DFT results

CrMnSb2 (Pnnm) / SevenNet-l3i5 (machine-learned potential) (remark: without LO-TO splitting) / highest optical phonon frequency at Γ: 202 cm⁻¹
ordered Ge0.3Si0.7 (Imm2) / GFN1-xTB (tight binding) (remark: without LO-TO splitting) / highest optical phonon frequency at Γ: 434 cm⁻¹ [measured: Ge0.3Si0.7 (alloy, Fd-3m): highest zone-centre phonon 499 cm⁻¹ (film, Raman)]